First-principles data

When tetragonal perovskite BaTiO3 is calculated with MACE-MPA-0 (machine-learned potential), the volume is 13.4 Å³/atom. In experiments on it, the volume is 12.85 Å³/atom (diffraction).
When Ba2 O6 Ru1 Sc1 (Fm-3m) is calculated with DFT (PBEsol), the volume is 13.3 Å³/atom.
We ran DFT (PBE) on Ba2 La1 Nb1 O6 (C2/m) (-1% equibiaxial strain in (001)) and found that its volume is 16.3 Å³/atom. Measurements on unstrained Ba2 La1 Nb1 O6 (C2/m) find a volume of 16.10 Å³/atom (diffraction).
We ran DFT (PBE) on C2 Si1 Ti1 (P63mc) and found that its volume is 11.9 Å³/atom.
When Mg1 Si1 Sr1 (P4/nmm) is calculated with WC, the volume is 25.3 Å³/atom.
When Ni2Cl3Br (C2/m) is calculated with rev-vdW-DF2, the volume is 20.5 Å³/atom.
When Sc1 Y1 (R-3m) is calculated with DFT (PBEsol), the volume is 27.0 Å³/atom.
We ran MACE-MPA-0 (machine-learned potential) on ordered W0.5Mo0.5 (Cmme) (-1% equibiaxial strain in (010)) and found that its volume is 15.7 Å³/atom.
We ran DFT (PBE) on Hg2SeTe (R3m) (+1% uniaxial strain along [0001]) and found that its volume is 33.8 Å³/atom.
We ran DFT (PBEsol) on C8 Mo1 Si7 (R3m) and found that its volume is 10.6 Å³/atom.
When ordered PbS0.25Se0.75 (Pmm2) is calculated with rev-vdW-DF2, the volume is 28.1 Å³/atom.
We ran DFT (PBE) on Al1 In6 N7 (C2/m) and found that its volume is 12.4 Å³/atom.
We ran GFN1-xTB (tight binding) on FeSi-type CoSi (at 4 gigapascals) and found that its volume is 11.3 Å³/atom.
We ran SevenNet-l3i5 (machine-learned potential) on Al1 La2 Pt1 Sn2 (Imm2) (+1.6% equibiaxial strain in (001)) and found that its volume is 27.2 Å³/atom.
We ran DFT-LDA on In2PSb (P-4m2) and found that its volume is 29.2 Å³/atom.
When diamond cubic Sn is calculated with r2SCAN meta-GGA, the volume is 35.4 Å³/atom. Experimentally, it has a volume of 34.19 Å³/atom (diffraction).